First-principles data

According to r2SCAN0, calcite-type GaBO3 (R-3c) has a volume of 8.4 Å³ per atom. Experiment gives GaBO3 (R-3c) a volume of 8.53 Å³/atom (100 K, diffraction).

According to r2SCAN+U+rVV10, Co2MnSc6O12 (I4_1/amd) has a volume of 12.0 Å³ per atom.